MACE-MPA-0 (machine-learned potential) gives TiRhIrAl [P4mm, No. 99] a ΔHf of -0.95 eV atom⁻¹.
WC gives W₃Nb [Pm3̄m, No. 221] a calculated bandgap of 0.00 eV.
DFT-PBEsol gives alpha-GaN ((0001)-plane biaxial strain: -1.5%) a strain-induced change in total energy of 7.179 meV/atom and an average in-plane normal stress (+ tensile, − compressive) of -6.804 GPa.
DFT (r2SCAN) gives VWCN [P3m1, No. 156] (remark: doubtful) a phonon-limited basal-plane resistivity at 300 K of 26.27 μΩ cm, a phonon contribution to the c-axis resistivity at 300 K of 24.82 μΩ cm, a λep of 0.111 and an electronic mean free path at T = 300 K of 17.68 nm.
DFT (r2SCAN) predicts that La₃Zn₂Ag [P3̄m1, No. 164] has a ΔHf of -0.31 eV atom⁻¹.
DFT-PBEsol gives B1 ScN ((001)-plane biaxial strain: +2.25%) a frequency of the lowest Γ-point optical mode (negative values denote imaginary frequencies) of 226.3 1/cm.
DFT-PBEsol predicts that Ti [Fm-3m] (+1.6% biaxial strain in the (111) plane, other dimensions held) has an in-plane ρ0 × λ (⊥ c) of 5.355 10⁻¹⁶ Ω m², an out-of-plane (c-axis) ρλ product of 5.675 10⁻¹⁶ Ω m², a strain-induced change in total energy of 6.901 meV/atom and an average in-plane normal stress (+ tensile, − compressive) of 4.061 GPa.
DFT-PBEsol gives KNa₂CuO₂ [I4mm, No. 107] a mean atomic volume of 16.8 A^3/atom.
Experimentally, unstrained ZnTe (cubic, F-43m) has a band gap of 2.26 eV (300 K). hybrid DFT (HSE06) predicts that ZnTe [F-43m] (+2% uniaxial strain along [111]) has a calculated smallest direct gap of 2.150 eV.
DFT-PBEsol gives TiAgAl₂ [P6̄m2, No. 187] a DOS within ~0.2 eV of EF of 0.481 states/eV per atom, a mean Fermi velocity ⟨vF⟩ of 3.778 10⁵ m/s, a shear modulus (VRH average) of 64.47 GPa, a modulus of elasticity (Hill average) of 162.9 GPa, an elastic stiffness c11 of 185.7 GPa and an elastic stiffness c12 of 74.67 GPa.
As measured, LiIO3 (P63) has a formation enthalpy of -503 kJ/mol (298 K). PBEsol+D3 predicts that alpha-LiIO₃ has a ΔHf of -1.04 eV atom⁻¹.
Measurements on SiO2 (P42/mnm) find a thermal conductivity of 80 W/(m K) (single crystal, 295 K, time-domain thermoreflectance). PET-MAD-S 1.6 (machine-learned potential) predicts that stishovite (SiO2) [P42/mnm] has an average κL at 300 K of 74.08 W/m·K, a 300 K lattice thermal conductivity (LTC) transverse to the c axis of 58.72 W/m·K, a c-axis κ_lat at 300 K of 104.8 W/m·K and a Tr(κL)/3 at 300 K with zero isotopic mass variance of 75.59 W/m·K.
DFT (r2SCAN) gives D022 NbAl3 [I4/mmm] a mean atomic volume of 15.8 A^3/atom.
Experiment gives La2O2S (P-3m1) at ambient pressure a volume of 19.70 Å³/atom (diffraction). DFT-PBEsol gives hexagonal La2O2S [P-3m1] (at 16 GPa) a mean atomic volume of 17.1 A^3/atom.
DFT (LDA) predicts that Cd3HgSe4 [P-43m] has a mean atomic volume of 27.5 A^3/atom.
revPBE predicts that cubic perovskite CsCaF3 [Pm-3m] has an average electron effective mass of 0.48 m_0.
Experiment gives unstrained Cu2O (cuprite, Pn-3m) a hole mass of 0.58 m_e. DFT-PBEsol predicts that Cu₂O [Pn3̄m, No. 224] ((001)-plane biaxial strain: +1%) has a direction-averaged hole mass mh (harmonic mean) of 0.379 m_0, a strain-induced change in total energy of 0.312 meV/atom and an average in-plane normal stress (+ tensile, − compressive) of 0.424 GPa.
In the lab, HfN (Fm-3m) at ambient pressure shows a volume of 11.53 Å³/atom (diffraction). PET-OMat-S (machine-learned potential) predicts that B1 HfN (under 20 GPa) has a mean atomic volume of 10.9 A^3/atom.
DFT (LDA) gives TiAgGa₂ [P4/mmm, No. 123] a mean atomic volume of 15.1 A^3/atom.
Measurements on LaCd (Pm-3m) find a volume of 29.89 Å³/atom (diffraction). PET-MAD-S 1.6 (machine-learned potential) gives LaCd [R3̄m, No. 166] a mean atomic volume of 30.1 A^3/atom.
RPBE gives WTaC₂ [P3m1, No. 156] (remark: doubtful: it includes the strain energy of another functional's geometry) a ΔHf of 0.25 eV atom⁻¹.
As measured, unstrained TiC (cubic, Fm-3m) has a shear modulus of 182 GPa (293 K, polycrystal average from single-crystal data). As measured, unstrained TiC (fcc, Fm-3m) has a Young's modulus of 451 GPa. DFT-PBE predicts that TiC [Fm3̄m, No. 225] (cell parameters taken from ZrC) has a DOS within ~0.2 eV of EF of 0.183 states/eV per atom, a mean Fermi velocity ⟨vF⟩ of 5.229 10⁵ m/s, a shear modulus (VRH average) of 76.58 GPa, a modulus of elasticity (Hill average) of 171.7 GPa, an elastic stiffness c11 of 124.0 GPa and an elastic stiffness c12 of 51.28 GPa.
Measurements on unstrained CdS (F-43m) find a volume of 24.81 Å³/atom (diffraction). Stillinger-Weber (force field) predicts that zincblende CdS [F4̄3m, No. 216] ((001)-plane biaxial strain: +1.2%) has a mean atomic volume of 25.2 A^3/atom.
EAM (force field) predicts that AgCuAl2 [P2/m] (remark: doubtful: it relaxed to a cell whose proportions differ from the given one's by over 8%) has a bulk modulus K of 121 GPa.
In experiments on unstrained BP (cubic, F-43m), the density is 2.97 g/cm³ (theoretical density). DFT-PBEsol gives zincblende BP [F4̄3m, No. 216] (uniaxial strain ε = +1.6% along [001]) a mass per unit volume of 2.974 g cm⁻³, a mean nearest-neighbour distance of 1.964 angstrom, a shortest P–neighbor distance in the first coordination shell of 1.964 angstrom, a longest P–X distance (X = first-shell neighbor) of 1.964 angstrom and a mean lateral strain ε_lat of -0.287 %.
DFT-PBE gives RhAl [P6₃/mmc, No. 194] a DOS within ~0.2 eV of EF of 0.663 states/eV per atom and a mean Fermi velocity ⟨vF⟩ of 5.097 10⁵ m/s.
In experiments on CsCl (CsCl type, Pm-3m) at ambient pressure, the C12 is 8.82 GPa (single crystal, 298 K, adiabatic) and the C44 is 8 GPa (298 K). In experiments on CsCl (Pm-3m) at ambient pressure, the Poisson's ratio is 0.27. In experiments on CsCl (cubic, Pm-3m) at ambient pressure, the shear modulus is 10 GPa (293 K, polycrystal average from single-crystal data), the Young's modulus is 25 GPa (polycrystal, 293 K) and the C11 is 36.6 GPa (single crystal, 298 K). PET-OMAD-S (machine-learned potential) gives α-CsCl [Pm-3m] (at 4.5 GPa) a shear modulus (VRH average) of 20.37 GPa, a modulus of elasticity (Hill average) of 52.19 GPa, an elastic stiffness c11 of 61.08 GPa, an elastic stiffness c12 of 29.14 GPa, an elastic stiffness c44 of 23.96 GPa and a polycrystalline Poisson's ratio ν (Hill average) of 0.281.
GW (G0W0 from PBE) gives Na₂O [Fm3̄m, No. 225] (uniaxial strain ε = -2% along [001]) a calculated smallest direct gap of 3.718 eV.
Measurements on Si (Fd-3m) find a volume of 20.02 Å³/atom (298 K, diffraction). DFT-PBE predicts that diamond cubic Si has a mean atomic volume of 20.4 A^3/atom.
DFT-PBEsol predicts that Hf₂Au [I4/mmm, No. 139] has a DOS within ~0.2 eV of EF of 0.362 states/eV per atom, a mean Fermi velocity ⟨vF⟩ of 4.945 10⁵ m/s, a directionally averaged bare plasma frequency of 3.755 eV, an unscreened plasma energy in the basal plane of 3.856 eV, a bare c-axis plasma frequency ωp,c of 3.545 eV and a direction-averaged resistivity scaling figure of merit (ρ0λ) of 19.64 10⁻¹⁶ Ω m².
Experiment gives unstrained CsO (Immm) a volume of 26.11 Å³/atom (diffraction). DFT-PBEsol predicts that CsO [Immm, No. 71] ((001)-plane biaxial strain: -1.2%) has a mean atomic volume of 24.9 A^3/atom.
Experimentally, MgO (Fm-3m) has a band gap of 7.8 eV. DFT-PBEsol predicts that MgO [Fm3̄m, No. 225] has a calculated smallest direct gap of 4.634 eV.